YbH2 (Fm-3m): calculated and measured properties

Volume: calculated: r²SCAN 11.83 Å³/atom | measured: 12.13 Å³/atom (diffraction)